We ran HISS on monoclinic MoAs<sub>2</sub> (space group C2/m, No. 12) ((001)-plane biaxial strain: +1.6%) and found that its N(E) within ~0.2 eV of E<sub>F</sub> is 0.179 states/eV per atom, its strain-induced change in total energy is 8.928 meV atom⁻¹ and its average in-plane stress (σ<sub>xx</sub> + σ<sub>yy</sub>)/2 (tensile > 0) is 5.367 GPa. We ran DFT-PBEsol on orthorhombic CsKPdCl<sub>4</sub> (space group Pmmm, No. 47) and found that its calculated smallest valence-to-conduction band gap at the same k-point is 1.640 eV. We ran r2SCAN+D4 on tetragonal Zn<sub>2</sub>SSe (space group I-42d, No. 122) ((110)-plane biaxial strain: -0.5%) and found that its strain-induced change in total energy is 0.443 meV atom⁻¹ and its average in-plane stress (σ<sub>xx</sub> + σ<sub>yy</sub>)/2 (tensile > 0) is -0.687 GPa. When cubic HfAuCuAl (space group F-43m, No. 216) is calculated with DFT-PBEsol, the calculated band-gap energy is 0.00 eV. We ran DFT-PBEsol on Ti2Co3NiAl6 (space group I4mm) (remark: without LO-TO splitting) and found that its highest optical phonon frequency at Γ is 385 cm-1. When InAl5N4As2 (space group R3) (+2.4% biaxial strain in the (0001) plane, other dimensions held) is calculated with vdW-DF3-opt2, the calculated smallest valence-to-conduction band gap at the same k-point is 1.279 eV. We ran B1WC on rhombohedral InGaZnO<sub>4</sub> (space group R3m, No. 160) and found that its calculated band-gap energy is 2.66 eV. Measurements on InGaZnO4 (R-3m) find a band gap of 3.27 eV (powder, optical gap). When monoclinic In<sub>4</sub>NP<sub>2</sub>As (space group Pm, No. 6) is calculated with hybrid DFT (HSE06) (remark: doubtful: it includes the strain energy of another functional's geometry), the formation energy from the elements is -0.14 eV per atom.